Calculated properties

According to GW (G₀W₀@r2SCAN), Ga5 La3 O14 Sn1 (space group P321, No. 150) has a calculated band gap of 5.81 eV. When Ga5 La3 O14 Sn1 (P321) is measured, the band gap is 4.6 eV (langasite family).
According to HSE06 hybrid DFT, Eu1 La1 Li1 S3 (space group C2/m, No. 12) has a calculated smallest direct band-gap energy Eg,dir of 0.91 eV.
At the r2SCAN meta-GGA level, wolframite-type GaNbO₄ shows a CBM effective mass of 1.20 m₀.
According to r2SCAN+rVV10, Cl7 Cs3 Mg2 (space group I4/mmm, No. 139) has a G of 10.4 GPa, an E-modulus of 27.8 GPa, a Poisson's ratio ν of 0.34, a volumetric mass density of 3.37 g/cm^3, a B of 28.6 GPa and an AU of 3.5.
At the r2SCAN meta-GGA level, Cu2 O9 Rh1 Sr3 (space group P-3m1, No. 164) shows a bulk/shear modulus ratio of 2.13, a longitudinal wave speed cL of 6.41 km/s, a sound velocity vT (shear mode) of 3.45 km/s, an average sound speed v_avg of 3.85 km/s, a Debye temperature of 505 K and a minimum lattice thermal conductivity κ_min of 1.4 W/m·K.
According to r2SCAN meta-GGA, Ca2Au3Zn (space group Cm) has a g(EF) of 0.41 per eV per atom.
According to r2SCAN meta-GGA, Co3 Si7 Y1 (space group R-3c, No. 167) has an average QTAIM atomic volume of Y of 13.0 Å3, an average QTAIM atomic volume of Co of 13.0 Å3 and an average QTAIM atomic volume of Si of 13.4 Å3.
According to r2SCAN meta-GGA, Cu1 Mg2 Rh5 Si2 (space group P4/mbm, No. 127) has a heat of formation of -0.62 eV per atom.
According to r2SCAN meta-GGA, As1 La4 Sn2 (space group I-42d, No. 122) has a number of electrons in occupied 5p states per Sn atom of 3.0, a centre of gravity of the occupied Sn 5p states with respect to the Fermi energy of -1.58 eV, a number of electrons in occupied 4s states per As atom of 1.5, a centre of gravity of the occupied As 4s states with respect to the Fermi energy of -10.56 eV, a number of electrons in occupied 4p states per As atom of 3.8 and a centre of gravity of the occupied As 4p states with respect to the Fermi energy of -2.68 eV.
At the r2SCAN+rVV10 level, C₄H₆BCrF₅N₂ (space group C2/c, No. 15) shows a volume per atom of 10.7 Å^3/atom. As measured, it has a volume of 12.16 Å³/atom (300 K, diffraction).
According to r2SCAN meta-GGA, La2 Pt1 Rh1 Zn4 (space group Amm2, No. 38) has a ħω_p (intraband, unscreened) of 4.03 eV, a smallest principal value of unscreened ħω_p of 3.25 eV, a position of the lowest plasmon resonance of 12.22 eV, a solar absorptivity of the opaque material of 43 %, a luminous transmittance T_lum for a 10 nm thin film of 23 % and a width of the photon-energy range with hyperbolic dispersion of 0.00 eV.
At the HSE06 hybrid DFT level, libethenite-type Zn₂(PO₄)(OH) shows a calculated smallest direct band-gap energy Eg,dir of 5.43 eV and a calculated band-gap energy (incl. SOC) of 5.16 eV.
According to r2SCAN meta-GGA, Au1 Sn2 Zr1 (space group P4/nmm, No. 129) has a resistivity–mean free path product along the worst axis of 21.4 ×10⁻¹⁶ Ω m².
According to r2SCAN meta-GGA, Mg5Ag2 (space group C2/c) has a width of the photon-energy range with hyperbolic dispersion of 0.00 eV and an interband ε2 averaged over 800–2500 nm of 40.
At the r2SCAN meta-GGA level, CrRh9Ir2 (space group P4/mmm) shows a net magnetic moment μ of 0.11 μB per atom.
According to r2SCAN meta-GGA, Ba1 In1 Pt2 Sn1 (space group P2₁/m, No. 11) has a volume per atom of 24.4 Å^3/atom.
At the r2SCAN meta-GGA level, Au1 Ga3 Pt4 Y2 (space group P-4m2, No. 115) shows a resistivity–mean free path product along the worst axis of 21.0 ×10⁻¹⁶ Ω m².
At the r2SCAN meta-GGA level, Ba1 Gd1 N7 Si4 (space group P6₃mc, No. 186) shows a Nv at 300 K of 1.5e+20 cm⁻³, a splitting between the top valence band and the next same-spin band of 0.32 eV and an energy separation between the spin-up and spin-down valence-band maxima of 0.08 eV.
According to r2SCAN meta-GGA, Ni5 Ru1 Zn4 (space group P4/mmm, No. 123) has a CIELAB lightness L* of 84, an a* (CIELAB colour) of -1, a yellowness (b*) of 6 and a C* value in CIELAB color space of 6.
According to r2SCAN+rVV10, CaLa4P5 (space group Immm) has an elastic constant C44 of 23.8 GPa, an elastic constant C55 of 54.9 GPa and an elastic constant C66 of 25.0 GPa.
According to r2SCAN meta-GGA, Ga1 La1 Pt1 Y1 (space group Amm2, No. 38) has a La 5d partial density of states at the Fermi level per eV per La atom of 0.80, a La 4f partial density of states at the Fermi level per eV per La atom of 0.083, an Y 4d partial density of states at the Fermi level per eV per Y atom of 0.64, a Pt 5d partial density of states at the Fermi level per eV per Pt atom of 0.18, a Ga 4s partial density of states at the Fermi level per eV per Ga atom of 0.012 and a Ga 4p partial density of states at the Fermi level per eV per Ga atom of 0.55.
At the r2SCAN meta-GGA level, Co2 Zr3 (space group Immm, No. 71) shows a Vzz at the Co nucleus of -2.16 ×10²¹ V/m², an asymmetry parameter of the electric field gradient at Co of 0.26, an unsigned quadrupole coupling constant (QCC) of Co of 22.0 MHz and a highest-frequency Co NQR line of 4.67 MHz.
According to r2SCAN meta-GGA, Ag1 Al1 O2 (space group P6₃/mmc, No. 194) has an average QTAIM atomic volume of Ag of 16.6 Å3, an average QTAIM atomic volume of Al of 3.2 Å3 and an average QTAIM atomic volume of O of 12.1 Å3.
According to r2SCAN+rVV10, Cs2CaEuSb2 (space group P-4m2) has an unsigned quadrupole coupling constant (QCC) of Ca of 1.70 MHz, a highest-frequency Ca NQR line of 0.364 MHz, a Vzz at the Eu nucleus of 7.09 ×10²¹ V/m², an asymmetry parameter of the electric field gradient at Eu of 0.00, an unsigned quadrupole coupling constant (QCC) of Eu of 155 MHz and a highest-frequency Eu NQR line of 46.5 MHz.
According to HSE06 hybrid DFT, Ba4Al3TiO4(PO4)4F4 (space group P-1) has a calculated band gap of 0.63 eV.
At the r2SCAN meta-GGA level, Ge1 La1 Mg1 Si1 (space group I4₁/amd, No. 141) shows a Vzz at the La nucleus of -1.10 ×10²¹ V/m², an asymmetry parameter of the electric field gradient at La of 0.40, an unsigned quadrupole coupling constant (QCC) of La of 5.50 MHz, a highest-frequency La NQR line of 1.16 MHz, a Vzz at the Mg nucleus of -0.22 ×10²¹ V/m² and an asymmetry parameter of the electric field gradient at Mg of 0.80.
According to r2SCAN shifted to the HSE06 gap, pyrite-type MnSe2 (space group Pa-3) has an α at 589 nm (direct transitions only) of 13 per μm and an ideal solar cell efficiency for a 0.5 μm thick absorber with direct absorption only of 21.1 %.
According to r2SCAN meta-GGA, Au4 Mg6 Sr1 (space group P-6m2, No. 187) has a G of 22.4 GPa, an E-modulus of 60.3 GPa, a Poisson's ratio ν of 0.34, a volumetric mass density of 7.32 g/cm^3, a B of 64.6 GPa and an AU of 0.31.
According to r2SCAN meta-GGA, C1 Ga1 N1 Nb3 (space group P-3m1, No. 164) has a resistivity–mean free path product along the worst axis of 51.2 ×10⁻¹⁶ Ω m².
At the r2SCAN meta-GGA level, Pd1 Sb2 (space group Pnnm, No. 58) shows an average Pd Bader charge of -0.55 e and an average Sb Bader charge of 0.27 e.
At the r2SCAN+rVV10 level, Hf4AsTe5 (space group C2/m) shows a Vzz at the As nucleus of -2.16 ×10²¹ V/m², an asymmetry parameter of the electric field gradient at As of 0.37, an unsigned quadrupole coupling constant (QCC) of As of 16.2 MHz and a highest-frequency As NQR line of 8.29 MHz.
According to r2SCAN meta-GGA, Pd2 Sr3 Zn9 (space group Immm, No. 71) has an average Sr Bader charge of 1.33 e, an average Pd Bader charge of -0.81 e and an average Zn Bader charge of -0.26 e.